DFT-LDA predicts that GeS in R3m, #160 has a mean atomic volume of 19 Å³ per atom. Measurements on GeS (Pnma) find a volume of 20.48 Å³/atom (diffraction).
GGA-PBE predicts that Rb2PbO3 in Cmc21 (-3% biaxial strain in the (001) plane, other dimensions held) (remark: doubtful) has a ΔE vs. the undeformed cell of 11.50 meV per atom.
HSE06 hybrid DFT gives cuprite (Cu2O) (sheared by +2.25% between the [001] and [110] axes) a calculated direct band gap of 1.935 eV. In experiments on unstrained Cu2O (Pn-3m), the band gap is 2.1 eV (298 K).
PBEsol+U predicts that AgCrSSe in R3m, #160 (at a pressure of 1.5 GPa) has a maximum spin magnetic moment on a single atom of 3.152 μ_B.
WC gives Sn3Sb2 in Pn-3m, #224 (+2% biaxial strain parallel to (001)) (remark: doubtful: the k-mesh, or the interpolation on it, may be too coarse) a DOS near EF (about ±0.2 eV) of 0.342 states/eV per atom.
GGA-PBEsol predicts that LaTaO4 in P-4m2, #115 has a volumetric mass density of 8.637 g cm⁻³, a ⟨dNN⟩ of 2.158 Å, a cell parameter a of 3.604 Å, a cell parameter along the c axis of 5.680 Å and a mean bond length between the La site and its 4 nearest neighbours of 2.285 Å.
DFT-LDA predicts that Zr4Si5P3 in Pm has a DOS near EF (about ±0.4 eV) of 0.370 states/eV per atom.
GGA-PBEsol gives CdZn2P2 in P-42m, #111 a cell parameter a of 5.752 Å, a cell parameter along the c axis of 5.877 Å, a volumetric mass density of 5.211 g cm⁻³ and a ⟨dNN⟩ of 2.477 Å.